First-principles data

Ni2CuGa (space group P4/mmm, no. 123), strained +6.75% in shear between [110] and [001] by r2SCAN => mean distance to the nearest neighbour 2.429 Å, shortest distance from Ga to its first shell of neighbours 2.429 Å, longest distance from Ga to its first shell of neighbours 2.595 Å
LiTiRuP (space group F-43m, no. 216) by PET-OMat-S+D3(BJ) (machine-learned potential) => longitudinal speed of sound in a polycrystal 6.846 km/s, transverse speed of sound in a polycrystal 3.753 km/s, elastic Debye temperature 540.5 K
TiPt5 (space group Cmmm, no. 65) by EAM (force field) => lowest optical phonon at the zone centre (negative if imaginary) 81.86 cm⁻¹
Ti6HfAl (space group P-6m2, no. 187), +1% biaxial strain in (0001), no Poisson relaxation by PBEsol+DMFT => largest lasting moment of a d shell in the paramagnet 0.174 μB, largest instantaneous moment of a d shell 1.676 μB, mass enhancement of the quasiparticles 1.203
Bi2Se3 (space group P2_1/m, no. 11) by LDA => energy of formation -0.31 eV/atom; vs experimental value: Bi2Se3 (R-3m): formation enthalpy = -140.2 kJ/mol, or -0.2906 eV/atom (298 K)
Mg2CuInS4 (space group I-42m) by vdW-DF => volume 23.8 Å³/atom
Sc4S2TeSeH4 (space group C2/m, no. 12) by PBEsol (remark: without LO-TO splitting) => top optical phonon 1205 cm-1
BaCaSnO4 (space group Cmcm) by SCAN0 => theoretical smallest direct gap 5.518 eV
CuAlSiSe4 (space group I-4, no. 82) by HSE06 => theoretical band gap 3.13 eV
InB3P4 (space group R3m, no. 160), under 10 GPa by r2SCAN => volume 13.3 Å³/atom
alpha-As2Te3 (space group C2/m, no. 12), under uniaxial strain of -4.5% in the [001] direction by rVV10 => volume 29.8 Å³/atom; vs experimental value: unstrained As2Te3 (C2/m): volume = 28.45 Å³/atom (diffraction)
Ga3AlSb4 (space group P-43m, no. 215), under 4 GPa by r2SCAN (remark: without LO-TO splitting) => top optical phonon 344 cm-1
BaPtP2 (space group P2/m, no. 10) by HISS+SOC => density of states within about 0.2 eV of the Fermi level 0.051 states/eV per atom
SrCaNBr (space group R-3m, no. 166) by DD-r2SCANH => theoretical band gap 4.02 eV
Nb2Al (space group Fmmm, no. 69) by PET-MAD-S 1.6 (machine-learned potential) => volume 17.3 Å³/atom
RuRhAu2 (space group I-4m2, no. 119) by LDA => energy of formation 0.35 eV/atom